| Formula | Space group | System | experiment | Functional | Remark | Computed direct band gap [eV] |
|---|---|---|---|---|---|---|
| SmScO3 | Pnma | on the r2SCAN structure | SmScO3 (Pnma): band gap 5.55 eV (film, ellipsometry) | B3LYP | 4f levels left out | 6.50 |
| wurtzite ZnS | P63mc | - | band gap 3.91 eV (2H, 2 K, gap at Gamma) | B3LYP | - | 3.40 |
| ThOSe | P4/nmm | - | band gap 1.65 eV (single crystal, single-crystal optical absorption) | RPBE | - | 0.90 |
| CuFeS2 | I-42d | - | CuFeS2 (I-42d): smallest direct gap 0.76 eV (film, spectroscopic ellipsometry) | r²SCAN0 | - | 2.74 |
| CsB3O5 | P2_12_12_1 | - | optical gap 7.42 eV (absorption edge) | HSE06+D3 | - | 7.37 |
| cubic BSb | - | at the r2SCAN geometry | - | G₀W₀@r²SCAN | - | 3.36 |
| CdP4 | P2_1/c | at the r2SCAN geometry | band gap 1.0 eV (monoclinic) | DD-r²SCANH with spin-orbit coupling | - | 1.20 |
| rocksalt YbSe | Fm-3m | geometry optimized at the r²SCAN+rVV10 level | - | HLE17 | - | 1.28 |